## BeZnSb2 in P42/mmc, No. 131
r2SCAN+rVV10 results
mean atomic volume: 26.8 A^3/atom

## NiZrO3 in Cmcm, No. 63
r2SCAN+U results
mean atomic volume: 10.2 A^3/atom

## BaMn3Se4 in Cm, No. 8
DFT-r2SCAN results
mean atomic volume: 27.1 A^3/atom

## Mo3B in Cmcm
DFT-r2SCAN results
mean atomic volume: 13.1 A^3/atom

## In3Ga4V9O24 in P-3m1, No. 164
r2SCAN+U results
mean atomic volume: 11.2 A^3/atom

## LiV2OF7 in C2/m
r2SCAN+U+rVV10 results
mean atomic volume: 10.5 A^3/atom

## PtTiF4 in Cmcm, No. 63
r2SCAN+U results
mean atomic volume: 13.2 A^3/atom

## Ni3NbO6 in P-1, No. 2
r2SCAN+U results
mean atomic volume: 10.3 A^3/atom

## ZrCoNi2P in Pmm2, No. 25
r2SCAN+rVV10 results
mean atomic volume: 13.0 A^3/atom

## ReMnGe2 in Pmn21, No. 31
DFT-r2SCAN results
mean atomic volume: 15.5 A^3/atom

## Mn2CrSbS6 in C2/c
r2SCAN+rVV10 results
mean atomic volume: 20.5 A^3/atom

## Y6B in Cmcm, No. 63
DFT-r2SCAN results
mean atomic volume: 28.7 A^3/atom

## Mn2TeCl2 in P63/mmc, No. 194
r2SCAN+rVV10 results
mean atomic volume: 23.4 A^3/atom

## ScHf2ZrTaC5 in R3m, No. 160
DFT-r2SCAN results
mean atomic volume: 12.3 A^3/atom

## zinc-blende manganous oxide
r2SCAN+U results
mean atomic volume: 13.2 A^3/atom
measured: MnO (Fm-3m): volume 11.02 Å³/atom (diffraction)

## Ni3SnO5 in P21/m, No. 11
r2SCAN+U+rVV10 results
mean atomic volume: 10.2 A^3/atom